According to HISS, the (100) facet of Al₆P₅Sb (C2) (film 17.7 angstroms in thickness) has a calculated lowest direct bandgap of 1.748 eV.

At the HISS level, the (110) facet of CrMg₂SrN₄ (Pmn2₁) (film 8.8 angstroms in thickness) shows a calculated lowest direct bandgap of 2.716 eV.

At the r2SCAN level, ScY₃C₂Se₂ (P3m1) (remark: doubtful: the gap is so narrow that the bands may be crossed or inverted) shows a calculated lowest direct bandgap of 0.667 eV.

At the GW (G0W0@r²SCAN) level, the (010) facet of SnSrS₂ (P2₁/m) (film 4.1 angstroms in thickness) shows a calculated lowest direct bandgap of 3.952 eV.

According to HSE06, the (001) facet of Bi₂CaO₄ (C2/m) (film 12.2 angstroms in thickness) has a calculated lowest direct bandgap of 3.392 eV.

At the HSE06 level, the (100) surface of Ag2HgGeTe4 (I-42m) (9.5 Å film) shows a calculated lowest direct bandgap of 0.769 eV.

According to WC, the (100) facet of Sn₂CdTe₃ (I4/mmm) (film 8.8 angstroms in thickness) has a calculated lowest direct bandgap of 0.295 eV.

According to SG4, the (100) surface of B5P2AsSb2 (C2) (7.7 Å film) has a calculated lowest direct bandgap of 0.239 eV.

According to r2SCAN, the (110) facet of YLiS₂ (I4₁/amd) (film 9.5 angstroms in thickness) has a calculated lowest direct bandgap of 2.093 eV.

At the HISS+SOC level, a (001) film of Sr2NF (about 13 Å thick, with Cl for the outermost F) shows a calculated lowest direct bandgap of 2.593 eV.

According to HSE06, a 2D slab of PdSeO₃ (C2/m) (1L) has a calculated lowest direct bandgap of 1.893 eV and a directional harmonic mean hole mass ⟨1/mh*⟩⁻¹ of 1.168 mₑ.

At the HSE06+D3 level, B2S2O9 (C2) shows a calculated lowest direct bandgap of 9.540 eV.

At the HSE06 level, the (100) facet of BiIrS (Pca2₁) (film 6.1 angstroms in thickness) shows a calculated lowest direct bandgap of 0.852 eV.

According to HSE12s, the (010) facet of double perovskite TiZnLa₂O₆ (film 11.2 angstroms in thickness) has a calculated lowest direct bandgap of 5.076 eV. In the lab, bulk TiZnLa2O6 (P21/c) shows a band gap of 3.9 eV (powder, diffuse reflectance).

At the EV93 level, the (001) facet of clinopyroxene ZnCaGe₂O₆ (film 7.9 angstroms in thickness) shows a calculated lowest direct bandgap of 3.031 eV.

At the rev-vdW-DF2 level, RhAsP (P2₁/c) shows a calculated lowest direct bandgap of 0.543 eV.

At the LDA level, a thin film exposing the (100) face of NiRb₂Sb₂ (≈7-Å-thick layer with the outermost Sb substituted by P, indices in the ordered crystal's lattice basis) shows a calculated lowest direct bandgap of 0.856 eV.

According to PBEsol, the (001) surface of NaScGe2O6 (C2/c) (5.3 Å film) has a calculated lowest direct bandgap of 2.316 eV.

According to HSEsol, rhombohedral BiBaO₃ has a calculated lowest direct bandgap of 2.068 eV.

According to LDA, the (001) surface of KGaH2 (Cmcm) (18.0 Å film) (remark: doubtful: the gap is so narrow that the bands may be crossed or inverted) has a calculated lowest direct bandgap of 0.249 eV.

At the r2SCAN level, the (010) surface of GaAlS2Se (Cm) (9.3 Å film) (remark: doubtful: the cells may differ in a second way, such as a distortion that only some of them made, so their differences needn't come from the stated change) shows a calculated lowest direct bandgap of 2.656 eV.

At the HSE06 level, the (100) facet of In₂SrI₄ (C2/m) (film 18.2 angstroms in thickness) shows a calculated lowest direct bandgap of 3.235 eV.

According to PBEsol, the (100) facet of Sn₂Pb₃SeTe₄ (I4/mmm) (film 8.9 angstroms in thickness) has a calculated lowest direct bandgap of 0.361 eV.

At the HSE06+D3 level, a 2D slab of HfAg₂Cl₆ (P3̄1m) (2 layers thick) shows a calculated lowest direct bandgap of 4.218 eV.

According to HSE06+D3, a sheet of La2SnI2 (P-3m1) (3 layers) has a calculated lowest direct bandgap of 0.729 eV.

At the HSE06 level, the (010) surface of Ba3Mg2As4 (C2/m) (4.5 Å film) shows a calculated lowest direct bandgap of 1.026 eV.

According to HSE06, the (112̄0) facet of AuCaP (P6₃/mmc) (film 8.5 angstroms in thickness) has a calculated lowest direct bandgap of 1.518 eV.

According to N12-SX, the (100) facet of ordered AgCl₀.₅Br₀.₅ (Fmm2) (film 11.2 angstroms in thickness) has a calculated lowest direct bandgap of 2.805 eV.

According to HSE06, the (112̄0) facet of Hg₃S₂Se (P3m1) (film 6.3 angstroms in thickness) has a calculated lowest direct bandgap of 1.582 eV.

At the r2SCAN level, the (112̄0) facet of ordered Cd₀.₅Hg₀.₅Te (P3m1) (film 6.9 angstroms in thickness) shows a calculated lowest direct bandgap of 1.731 eV.

According to HSE06, BiSn₃LiTe₅ (R3m) has a calculated lowest direct bandgap of 0.530 eV.

According to HSE06@PBE, the (001) surface of Y2HfO5 (Cmcm) (16.1 Å film) has a calculated lowest direct bandgap of 4.647 eV.